First-principles data

r2SCAN predicts that Ag incorporated on the Os sublattice (Ag_{Os}) in A15 Mo₃Os (1 of 8 replaced) has a cell length a of 4.982 angstrom, a doped-site bond distance d_avg, averaged over the 12 nearest neighbours of 2.826 angstrom and a ΔV_atom/V_atom of 0.448 %.
PBEsol gives Sn incorporated on the Nb sublattice (Sn_{Nb}) in TiNbCo₄ (F4̄3m) (1 of 4 replaced) a cell length a of 6.610 angstrom, a doped-site bond distance d_avg, averaged over the 16 nearest neighbours of 2.802 angstrom and a ΔV_atom/V_atom of 0.828 %.
When NbPS (Immm) is measured, a = 3.438, b = 4.725, c = 11.88 Å (diffraction, on the paper's own axes) and the density is 5.29 g/cm³ (powder). PBEsol predicts that NbPS (Immm) has a cell length a of 3.396 angstrom, a b-axis length of 4.685 angstrom, a c of 11.89 angstrom, a theoretical density of 5.474 g/cm^3, an average nearest-neighbour interatomic distance of 2.449 angstrom and a shortest nearest-neighbor distance of 2.224 angstrom.
PBE gives Si incorporated on the B sublattice (Si_{B}) (site 3 of 3) in B₆Sb₅N (P31m) (1 of 18 replaced) a cell length a of 6.162 angstrom, a c of 5.901 angstrom, a mean separation between the doped site and its nearest neighbour (NN) of 1.881 angstrom and a ΔV_atom/V_atom of 2.492 %.
PBE gives Ta incorporated on the Hf sublattice (Ta_{Hf}) in BaHfAl₄ (F4̄3m) (1 of 4 replaced) a cell length a of 7.956 angstrom, a doped-site bond distance d_avg, averaged over the 16 nearest neighbours of 3.313 angstrom and a ΔV_atom/V_atom of -1.127 %.
LDA predicts that TaNbC₂ (P6̄m2) has a cell length a of 3.662 angstrom and a c of 4.366 angstrom.
r2SCAN gives Si substituting for C (site 2 of 2) in TiMoCN (P3m1) (1 in 8) a cell length a of 2.956 angstrom, a c of 11.20 angstrom, a doped-site bond distance d_avg, averaged over the 6 nearest neighbours of 2.386 angstrom and a ΔV_atom/V_atom of 3.604 %.
Measurements on NiF2 (P42/mnm) find a = 4.65, c = 3.083 Å (rutile). PBE gives rutile NiF2 (P42/mnm) a cell length a of 4.714 angstrom and a c of 3.094 angstrom.
Experimentally, PbSnS2 (teallite, Pnma) has a density of 6.36 g/cm³ (measured specific gravity). PBE predicts that PbSnS₂ (Pmc2₁) has a cell length a of 4.127 angstrom, a b-axis length of 4.364 angstrom, a c of 11.75 angstrom, a theoretical density of 6.120 g/cm^3, an average nearest-neighbour interatomic distance of 2.681 angstrom and a shortest nearest-neighbor distance of 2.602 angstrom.
PBE gives Bi incorporated on the Mn sublattice (Bi_{Mn}) in PbMnO₄ (Cmmm) (doped at 1 in 4, biaxially strained by -1.2% in the (001) plane (tetragonal {001})) a cell length a of 6.611 angstrom, a b-axis length of 6.736 angstrom, a c of 3.307 angstrom, a doped-site bond distance d_avg, averaged over the 6 nearest neighbours of 2.192 angstrom and a ΔV_atom/V_atom of 3.656 %.
PBEsol gives Bi incorporated on the As sublattice (Bi_{As}) in Al₂PAs (R3m) (1 of 13 replaced) a cell length a of 3.960 angstrom, a c of 19.42 angstrom, a doped-site bond distance d_avg, averaged over the 4 nearest neighbours of 2.639 angstrom and a ΔV_atom/V_atom of 1.233 %.
PBE gives Ta incorporated on the Nb sublattice (Ta_{Nb}) in bismuth orthoniobate (P2/c) (1 of 4 replaced) a cell length a of 5.293 angstrom, a b-axis length of 5.746 angstrom, a c of 5.413 angstrom, a doped-site bond distance d_avg, averaged over the 6 nearest neighbours of 2.024 angstrom and a ΔV_atom/V_atom of 0.375 %.
PBEsol gives SnSi4Ge5 (R3m) a cell length a of 3.990 angstrom and a c of 49.10 angstrom.
PBEsol gives AgCuNiSn (Pmn2₁) a cell length a of 4.336 angstrom, a b-axis length of 5.004 angstrom, a c of 5.463 angstrom, a theoretical density of 9.774 g/cm^3, an average nearest-neighbour interatomic distance of 2.618 angstrom and a shortest nearest-neighbor distance of 2.607 angstrom.
PBE predicts that S incorporated on the N sublattice (S_{N}) in cubic trihafnium tetranitride (I4̄3d) (1 of 16 replaced) has a cell length a of 6.807 angstrom, a doped-site bond distance d_avg, averaged over the 9 nearest neighbours of 2.556 angstrom and a ΔV_atom/V_atom of 4.324 %.
PBEsol predicts that MgIn2Sb (Cm) has a cell length a of 9.528 angstrom, a b-axis length of 4.105 angstrom, a c of 5.487 angstrom, a theoretical density of 6.130 g/cm^3, an average nearest-neighbour interatomic distance of 2.952 angstrom and an average nearest-neighbor distance around Sb (CN = 7) of 3.088 angstrom.
PBEsol gives Sc₃CdC (Pm3̄m) a cell length a of 4.516 angstrom, a theoretical density of 4.676 g/cm^3, an average nearest-neighbour interatomic distance of 2.445 angstrom and an average nearest-neighbor distance around Cd (CN = 12) of 3.193 angstrom.
PBEsol predicts that TaTiSi₂ (R3̄m) has a cell length a of 3.567 angstrom, a c of 17.70 angstrom, a theoretical density of 7.277 g/cm^3, an average nearest-neighbour interatomic distance of 2.523 angstrom and a shortest nearest-neighbor distance of 2.512 angstrom.
PBE predicts that Au substituting for Ni (site 1 of 4) in Co2Ni2SiGe (Pm) (25% Au) has a cell length a of 5.208 angstrom, a b-axis length of 3.775 angstrom, a c of 7.381 angstrom, a doped-site bond distance d_avg, averaged over the 13 nearest neighbours of 2.702 angstrom and a ΔV_atom/V_atom of 6.827 %.
PBE gives Ba2AlTaO6 (P4/mmm) a cell length a of 4.031 angstrom and a c of 8.094 angstrom.
PBEsol predicts that Ge incorporated on the As sublattice (Ge_{As}) (site 2 of 4) in Ga₅AlP₂As₄ (Pm) (doped with 12.5% germanium) has a cell length a of 6.824 angstrom, a b-axis length of 3.946 angstrom, a c of 9.738 angstrom, a doped-site bond distance d_avg, averaged over the 4 nearest neighbours of 2.418 angstrom and a ΔV_atom/V_atom of 0.056 %.
PBEsol gives Li2ScAg2 (C2/m) a cell length a of 9.041 angstrom, a b-axis length of 4.086 angstrom, a c of 6.287 angstrom, a theoretical density of 5.461 g/cm^3, an average nearest-neighbour interatomic distance of 2.702 angstrom and an angle β between the conventional lattice vectors a and c of 134.0 °.
PBEsol gives SnGe₂SeTe₂ (P3m1) a cell length a of 4.161 angstrom, a c of 10.42 angstrom, a theoretical density of 6.357 g/cm^3, an average nearest-neighbour interatomic distance of 2.867 angstrom and a shortest nearest-neighbor distance of 2.733 angstrom.
r2SCAN predicts that C incorporated on the B sublattice (C_{B}) in Ru₇B₃ (P6₃mc) (doped with 8.33% carbon) has a cell length a of 7.464 angstrom, a c of 4.711 angstrom, a doped-site bond distance d_avg, averaged over the 6 nearest neighbours of 2.114 angstrom and a ΔV_atom/V_atom of -0.045 %.